Computed values

formula  space group  case  method  result  experimental value
Mg₅Pd  P4/mmm, tetragonal  -  DFT (PBEsol)  min. optical phonon freq. at Γ (imag. as negative) 82.87 cm⁻¹; phonon contribution to the basal-plane electrical resistivity at 300 K 5.502 μΩ·cm; phonon-limited electrical resistivity ρ_c at 300 K 6.114 μΩ·cm; e-ph coupling constant 0.259; electronic mean free path ℓ at 300 K 20.34 nm  -
MgAl₂SeSTe₂  P1, triclinic  -  MACE-MPA-0 (machine-learned potential)  min. optical phonon freq. at Γ (imag. as negative) 62.41 cm⁻¹  -
Y₂ScInN₄  P4/mmm, tetragonal  under biaxial strain of -0.5% in the (001) plane  PET-MAD-S 1.6 (machine-learned potential)  min. optical phonon freq. at Γ (imag. as negative) -101.7 cm⁻¹  -
NaYOsH₆  F4̄3m, cubic  -  DFT (PBEsol)  min. optical phonon freq. at Γ (imag. as negative) 159.1 cm⁻¹; direction-averaged optical dielectric constant 5.412; n_∞ (orientational average) 2.326; birefringence Δn (n_e − n_o) 0.000  -
alpha-germanium monotelluride  R3m, rhombohedral  ε_[11̄00] = -1%, uniaxial  HSE06 hybrid DFT  min. optical phonon freq. at Γ (imag. as negative) 106.6 cm⁻¹  -
CsInCdBr₆  P312, trigonal  -  r2SCAN meta-GGA  min. optical phonon freq. at Γ (imag. as negative) 36.27 cm⁻¹  -
WRuCoNi  Pmmm, orthorhombic  -  PET-OMat-S (machine-learned potential)  min. optical phonon freq. at Γ (imag. as negative) 112.9 cm⁻¹  -
Sc₆NiRu₂Ir₃  C2/m, monoclinic  -  DFT (PBEsol)  min. optical phonon freq. at Γ (imag. as negative) 100.5 cm⁻¹  -
Rb₂Na₂MgZn₃As₄  Fmm2, orthorhombic  -  DFT (PBEsol)  min. optical phonon freq. at Γ (imag. as negative) 67.58 cm⁻¹  -
In₃Al₂As₄Sb  Imm2, orthorhombic  -  DFT (PBEsol)  min. optical phonon freq. at Γ (imag. as negative) 38.88 cm⁻¹  -
magnesium carbodiimide  R3̄m, rhombohedral  -  DFT (PBEsol)  min. optical phonon freq. at Γ (imag. as negative) 257.2 cm⁻¹; direction-averaged optical dielectric constant 3.380; n_∞ (orientational average) 1.839; birefringence Δn (n_e − n_o) 0.548  -
MnGe  P213  -  PET-OMat-S (machine-learned potential)  min. optical phonon freq. at Γ (imag. as negative) 130.5 cm⁻¹  -
MgZnSe2  P-4m2  +1.5% shear strain between [100] and [001]  DFT (PBEsol)  min. optical phonon freq. at Γ (imag. as negative) 69.31 cm⁻¹; average lattice thermal conductivity at 300 K 12.34 W/(m·K); basal-plane (⊥ c) lattice thermal conductivity at T = 300 K 13.12 W/(m·K); lattice thermal conductivity κ_L along c at 300 K 10.78 W/(m·K); orientation-averaged phonon thermal conductivity at 300 K for isotopically pure material 12.93 W/(m·K)  -
VGeO₄  I4̄, tetragonal  ε_[001] = -2%, uniaxial  r2SCAN meta-GGA  min. optical phonon freq. at Γ (imag. as negative) 134.0 cm⁻¹  -
GeAsSe  Pnna, orthorhombic  under biaxial strain of +1.5% in the (001) plane  r²SCAN+D3(BJ)  min. optical phonon freq. at Γ (imag. as negative) 26.14 cm⁻¹  -
D019 MoIr₃  -  under biaxial strain of -1.2% in the (112̄0) plane  PET-MAD-S 1.6 (machine-learned potential)  min. optical phonon freq. at Γ (imag. as negative) 93.51 cm⁻¹  -
wurtzite BeTe  P63mc  -  HSE06 hybrid DFT  min. optical phonon freq. at Γ (imag. as negative) 70.58 cm⁻¹  -
Fr₂ZnF₅  P4/mmm, tetragonal  ε_[110] = +1%, uniaxial  HSE06 hybrid DFT  min. optical phonon freq. at Γ (imag. as negative) 39.16 cm⁻¹  -
Sc2InN3  P-3m1  -  r2SCAN meta-GGA  min. optical phonon freq. at Γ (imag. as negative) 124.3 cm⁻¹; average lattice thermal conductivity at 300 K 13.84 W/(m·K); basal-plane (⊥ c) lattice thermal conductivity at T = 300 K 15.27 W/(m·K); lattice thermal conductivity κ_L along c at 300 K 10.99 W/(m·K); orientation-averaged phonon thermal conductivity at 300 K for isotopically pure material 13.86 W/(m·K)  -
stannite Cu₂CdSnTe₄  -  -  GAM  min. optical phonon freq. at Γ (imag. as negative) 42.80 cm⁻¹  -
CdZnI₃Br  P1, triclinic  -  r²SCAN+D3(BJ)  min. optical phonon freq. at Γ (imag. as negative) 30.19 cm⁻¹  -
Sc2GeTe  P63/mmc  -  DFT (PBEsol)  min. optical phonon freq. at Γ (imag. as negative) 79.17 cm⁻¹  -
YPt₂Al₃  P6/mmm, hexagonal  -  r2SCAN meta-GGA  min. optical phonon freq. at Γ (imag. as negative) 98.53 cm⁻¹  -
Zn₂SnSiAs₄  I4̄2m, tetragonal  under biaxial strain of -0.8% in the (001) plane  PET-OMAD-S (machine-learned potential)  min. optical phonon freq. at Γ (imag. as negative) 65.89 cm⁻¹  -
CdHgSTe  Cm, monoclinic  strained +2.4% in shear between [010] and [001]  DFT (PBEsol)  min. optical phonon freq. at Γ (imag. as negative) 21.62 cm⁻¹  -
Co2PtPdSi2  P4mm  +2.25% uniaxial strain along [110], other dimensions held  PET-OMat-S (machine-learned potential)  min. optical phonon freq. at Γ (imag. as negative) 77.37 cm⁻¹  -
NbVPt2  P4/mmm  -  r2SCAN meta-GGA  min. optical phonon freq. at Γ (imag. as negative) 84.74 cm⁻¹  -
Pt₂AgZn  P4/mmm, tetragonal  pressure: 6 GPa  SOGGA  min. optical phonon freq. at Γ (imag. as negative) 82.53 cm⁻¹  -
MgZr2Ta  Cmmm  -  PET-MAD-S 1.6 (machine-learned potential)  min. optical phonon freq. at Γ (imag. as negative) 69.95 cm⁻¹  -
BeHF  I2₁2₁2₁, orthorhombic  (100) in-plane biaxial strain of -3%, no out-of-plane cell relaxation  DFT (PBEsol)  min. optical phonon freq. at Γ (imag. as negative) 130.4 cm⁻¹; direction-averaged optical dielectric constant 2.225; n_∞ (orientational average) 1.492  -
2H-WSe2  P63/mmc  +3% uniaxial strain along [11-20]  r²SCAN+D3(BJ)  min. optical phonon freq. at Γ (imag. as negative) 21.44 cm⁻¹; average lattice thermal conductivity at 300 K 36.63 W/(m·K); basal-plane (⊥ c) lattice thermal conductivity at T = 300 K 53.77 W/(m·K); lattice thermal conductivity κ_L along c at 300 K 2.351 W/(m·K); orientation-averaged phonon thermal conductivity at 300 K for isotopically pure material 39.30 W/(m·K)  unstrained WSe2 (P63/mmc): thermal conductivity 40 W/(m K) (in the basal plane, 295 K, time-domain thermoreflectance), thermal conductivity 2.2 W/(m K) (along c, 295 K, time-domain thermoreflectance)
Fe₆AlGe  P4/mmm, tetragonal  -  r2SCAN meta-GGA  min. optical phonon freq. at Γ (imag. as negative) 162.0 cm⁻¹  -